Crystal & Space group & Case & Method & Result & observed \\
\hline
triclinic cupric tungstate & - & - & r2SCAN+U+rVV10 & volume 10.9 Å³/atom & volume = 11.02 Å³/atom (diffraction) \\
Th3Sb2Te & #71 & (130) slab & r2SCAN meta-GGA & adsorption energy of whole H2 in r2SCAN -0.19 eV & - \\
BaYAgSeS2 & P21/m & - & DD-RSH-CAM with spin-orbit coupling & computed excess of the least direct gap over the band gap by DD-RSH-CAM 0.07 eV & - \\
α-silver gallate & #166 & - & r2SCAN meta-GGA & computed least direct gap 2.32 eV & AgGaO2 (β, cristobalite structure, Pna21): band gap = 2.18 eV \\